Simulation summary

At the r2SCAN-L level, FeGaPb [F-43m] (remark: not the ground state) shows a net moment of 0.71 μB/atom. According to DFT-PBEsol, LaNbAl4 [F-43m] (using the ScNbAl4 cell parameters) (remark: without LO-TO splitting) has a top optical phonon of 520 cm-1. According to DFT-HSE06, YHfTaO6 [P42nm] has a calculated smallest direct gap of 5.168 eV. According to WC, CaYGe2 [Amm2] (using the CaYSi2 cell parameters) has a density of states within about 0.2 eV of the Fermi level of 0.541 states/eV per atom and a mean Fermi velocity of 3.694 10⁵ m/s. At the PBEsol+D3(BJ) level, Mg2Hg3Se3Te2 [R3m] (+1.5% biaxial strain parallel to (0001)) shows a volume of 29.9 Å³/atom. At the optPBE-vdW level, Pb2Zn2SSe3 [Pm] shows a volume of 25.6 Å³/atom. According to DFT-r2SCAN, BaCu3O4 [Cmmm] (+3% biaxial strain parallel to (010)) has a lattice constant a of 5.674 Å, a lattice constant b of 10.82 Å, a lattice constant c of 4.072 Å, a density of 5.209 g/cm³, a mean distance to the nearest neighbour of 2.047 Å and a shortest distance from Ba to its first shell of neighbours of 2.866 Å. In the lab, BaCu3O4 (Cmmm) shows a = 5.5, b = 10.98, c = 3.92 Å (diffraction, on the paper's own axes). At the TM level, NiCuIn4 [P4/mmm] (pressure: 1.5 GPa) shows a density of states within about 0.2 eV of the Fermi level of 0.340 states/eV per atom. At the AM05 level, RbLiTe [P-6m2] shows a mean electron mass of 0.26 m_e. At the DFT-PBEsol level, MgCdO2 [Pmmn] (remark: without LO-TO splitting) shows a top optical phonon of 502 cm-1. According to PET-OMat-S (machine-learned potential), HfAuAl [P-62m] has a shear modulus (Hill average) of 59.55 GPa, a Young's modulus (Hill average) of 155.3 GPa, an energy relative to the F-43m structure of -52.04 meV/atom, a Poisson's ratio (Hill average) of 0.304, a longitudinal speed of sound in a polycrystal of 4.179 km/s and a transverse speed of sound in a polycrystal of 2.219 km/s. At the DFT-PBEsol level, orthorhombic CrB (+2.25% shear deformation between [001] and [010]) shows a lowest optical phonon at the zone centre (negative if imaginary) of 284.6 cm⁻¹. At the PBEsol+D3(BJ) level, Li2ZnGeTe4 [I-4] (remark: doubtful) shows a mean electron mass of 0.59 m_e. According to DFT-r2SCAN, Hf5TiFe4Ni2 [I4/mmm] has a density of 11.82 g/cm³, a mean distance to the nearest neighbour of 2.677 Å, a lattice constant a of 4.345 Å, a lattice constant c of 19.07 Å, a mean distance from Hf to its 8 nearest neighbours of 2.701 Å and a mean distance from Ti to its 8 nearest neighbours of 2.649 Å. At the DFT-PBEsol level, Fr2KTl3Cl6 [Amm2] shows an energy of formation of -1.43 eV/atom. At the DFT (LDA) level, Na2CdZnP2 [P-6m2] shows a volume of 20.1 Å³/atom. According to rVV10, O [P42/mnm] (pressure: 1.5 GPa) has a largest spin moment on one atom of 0.811 μB. According to DFT-HSE06, InGaPSb [Pm] has a mean distance from Ga to its 4 nearest neighbours of 2.535 Å. According to DFT-HSE06, YCuIn5 [P4/mmm] has an elastic constant C33 of 84.09 GPa, an elastic constant C44 of 17.14 GPa, a Poisson's ratio (Hill average) of 0.338, a longitudinal speed of sound in a polycrystal of 3.477 km/s, a transverse speed of sound in a polycrystal of 1.721 km/s and an elastic Debye temperature of 201.2 K. At the DFT-r2SCAN level, K2CoF2Br2 [C2/m] shows an energy of formation of -2.13 eV/atom. According to SevenNet-0 (machine-learned potential), Y2Pd2O5 [P42/m] has an energy of formation of -2.19 eV/atom. At the DFT-HSE06 level, Zn6SSeTe4 [P3m1] shows a calculated smallest direct gap of 1.494 eV. At the DFT-PBEsol level, BaRu2S4O2 [C2] shows a volume of 19.7 Å³/atom. At the r2SCAN+D3(BJ) level, BaCaPd2O6 [Amm2] shows an energy of formation of -1.59 eV/atom. According to MACE-MPA-0 (machine-learned potential), YScO4 [Cm] (-1% biaxial strain parallel to (010)) has an energy relative to the unstrained cell of 1.462 meV/atom and a mean in-plane stress, positive in tension of -1.917 GPa. According to PET-OMat-S (machine-learned potential), rhombohedral perovskite LaGaO3 (biaxially strained by +3.6% in the (0001) plane, cell otherwise fixed) has an energy relative to the unstrained cell of 36.30 meV/atom and a mean in-plane stress, positive in tension of 12.28 GPa. At the TM level, TiTe2Se [P21/m] (remark: doubtful: it includes the strain energy of another functional's geometry) shows an energy of mixing from TiSe3 and TiTe3 in the P21/m structure of -23.11 meV/atom. According to optPBE-vdW, RbGaAsH [P3m1] (remark: without LO-TO splitting) has a top optical phonon of 1511 cm-1. At the DFT-HSE06 level, Rb2PdS2 [Immm] (using the K2PdS2 cell parameters) shows a calculated smallest direct gap of 2.882 eV. According to rVV10, Mo2S2SeTe [P3m1] has a density of states within about 0.2 eV of the Fermi level of 0.411 states/eV per atom. At the DFT-r2SCAN level, Y2ZnAl [P4/mmm] shows a resistivity from phonons at 300 K (in the basal plane) of 32.63 μΩ cm, a resistivity from phonons at 300 K (along c) of 36.24 μΩ cm and an electrons' mean free path at 300 K of 6.479 nm. According to DFT-r2SCAN, Ti2Cr [Cmcm] has a volume of 15.1 Å³/atom.